DFT results

OFR2 gives cubic GaV<sub>4</sub>Se<sub>8</sub> an average volume per atom of 20 Å3/atom. Experimentally, it has a volume of 20.02 Å³/atom (diffraction). revPBE+D3 predicts that MnAl<sub>2</sub>O<sub>4</sub> spinel (remark: D3 may have made this false) has an average volume per atom of 10 Å3/atom. revTPSS predicts that HfRh (space group Pm-3m) has an average volume per atom of 17 Å3/atom. Experimentally, it has a volume of 16.80 Å³/atom (diffraction). r2SCAN meta-GGA gives FeGe2 (space group I4/mcm) an average volume per atom of 14 Å3/atom. PET-MAD (a learned potential that was trained on r²SCAN), at its own relaxed structure and not DFT's gives bixbyite In<sub>2</sub>O<sub>3</sub> (space group Ia-3) an average volume per atom of 13 Å3/atom. When it is measured, the volume is 12.94 Å³/atom (diffraction). optB86b-vdW gives 2-MnP<sub>4</sub> (space group P-1) an average volume per atom of 15 Å3/atom. In the lab, MnP4 (P-1) shows a volume of 14.61 Å³/atom (diffraction). r²SCAN+rVV10 gives LuCo<sub>3</sub> (space group R-3m) an average volume per atom of 14 Å3/atom. HSE06 hybrid DFT gives olivine-type LiNiPO<sub>4</sub> an average volume per atom of 10 Å3/atom. Experiment gives LiNiPO4 (Pnma) a volume of 9.81 Å³/atom (diffraction). BLYP predicts that monoclinic GeP (remark: it relaxed far from the starting structure) has an average volume per atom of 41 Å3/atom. As measured, it has a volume of 20.75 Å³/atom (90 K, diffraction). AM05 predicts that KAg2PS4 (space group I-42m) has an average volume per atom of 22 Å3/atom. Experiment gives it a volume of 22.56 Å³/atom (diffraction). r²SCAN0 gives stibnite Sb2S3 (space group Pnma) an average volume per atom of 26 Å3/atom. When Sb2S3 (Pnma) is measured, the volume is 24.37 Å³/atom (diffraction). BEEF-vdW gives alpha-Li<sub>3</sub>N an average volume per atom of 11 Å3/atom. Measurements on it find a volume of 11.36 Å³/atom (diffraction). SCAN gives orthorhombic GeS<sub>2</sub> (space group Fdd2) an average volume per atom of 26 Å3/atom. As measured, it has a volume of 24.82 Å³/atom (diffraction). r²SCAN+D4 predicts that TiFe (space group Pm-3m) has an average volume per atom of 13 Å3/atom. When TiFe (Pm-3m) is measured, the volume is 13.18 Å³/atom (diffraction). vdW-DF3-opt2 gives Ba<sub>3</sub>Ho<sub>2</sub>P<sub>4</sub>S<sub>16</sub> (space group Pbcn) an average volume per atom of 24 Å3/atom. Measurements on it find a volume of 24.58 Å³/atom (293 K, diffraction). r²SCAN+D4 predicts that Y<sub>5</sub>Pb<sub>3</sub> (space group P6<sub>3</sub>/mcm) has an average volume per atom of 29 Å3/atom. vdW-DF2 predicts that fcc Al has an average volume per atom of 17 Å3/atom. Experiment gives Al (Fm-3m) a volume of 16.60 Å³/atom (diffraction). revTPSS predicts that LaRu4P12 (space group Im-3) has an average volume per atom of 15 Å3/atom. PET-OMATPES (a learned potential that was trained on r²SCAN), at its own relaxed structure and not DFT's gives L12 FePd3 (space group Pm-3m) an average volume per atom of 14 Å3/atom. revTPSS gives Cd<sub>4</sub>P<sub>2</sub>I<sub>3</sub> (space group Pbca) an average volume per atom of 29 Å3/atom. Experimentally, it has a volume of 28.83 Å³/atom (diffraction). PBE0 predicts that Ir3Ge7-type Mo<sub>3</sub>Sb<sub>7</sub> has an average volume per atom of 22 Å3/atom. HSE06 hybrid DFT gives TbB4 (space group P4/mbm) an average volume per atom of 10 Å3/atom. In the lab, it shows a volume of 10.25 Å³/atom (diffraction). AM05 gives K<sub>3</sub>SmGa<sub>3</sub>B<sub>12</sub>S<sub>12</sub>I (space group P6<sub>3</sub>22) an average volume per atom of 21 Å3/atom. Experimentally, it has a volume of 21.05 Å³/atom (293 K, diffraction). DFT (PBEsol) predicts that Mn<sub>2</sub>ZnAs<sub>2</sub> (space group P-3m1) has an average volume per atom of 17 Å3/atom. Experimentally, Mn2ZnAs2 (P-3m1) has a volume of 19.13 Å³/atom (diffraction). PBE+U gives spinel CdCr<sub>2</sub>S<sub>4</sub> an average volume per atom of 20 Å3/atom. In experiments on it, the volume is 19.05 Å³/atom (diffraction). r²SCAN+D3 gives L21 Ni<sub>2</sub>HfGa an average volume per atom of 13 Å3/atom. Experiment gives it a volume of 13.81 Å³/atom (diffraction). DFT (PBE) gives phenacite-type Li<sub>2</sub>MoO<sub>4</sub> an average volume per atom of 14 Å3/atom. In the lab, it shows a volume of 13.49 Å³/atom (150 K, diffraction). rVV10 gives L12 PdCu<sub>3</sub> (space group Pm-3m) an average volume per atom of 13 Å3/atom. In experiments on it, the volume is 12.56 Å³/atom (diffraction). DFT-LDA gives BaSm<sub>2</sub>ZnO<sub>5</sub> (space group Pnma) an average volume per atom of 14 Å3/atom. Experimentally, it has a volume of 14.64 Å³/atom (diffraction). DFT-LDA gives chalcopyrite CuGaTe<sub>2</sub> (space group I-42d) an average volume per atom of 26 Å3/atom. rev-vdW-DF2 predicts that Ba<sub>2</sub>BiInS<sub>5</sub> (space group Cmc2<sub>1</sub>) has an average volume per atom of 27 Å3/atom. As measured, it has a volume of 27.36 Å³/atom (293 K, diffraction). SCAN gives C15 CaAl<sub>2</sub> an average volume per atom of 21 Å3/atom. In experiments on CaAl2 (Fd-3m), the volume is 21.49 Å³/atom (diffraction).